First-principles data

hexagonal close-packed elemental tin / r2SCAN+SOC (remark: doubtful: it includes the strain energy of another functional's geometry) / energy relative to the diamond cubic phase: 233.8 meV/atom
rutile-type zirconium(IV) oxide / rigid-ion Morse (force field) / atomic volume: 12.8 Å³ per atom [lab value: ZrO2 (P21/c): volume = 11.72 Å³/atom (diffraction)]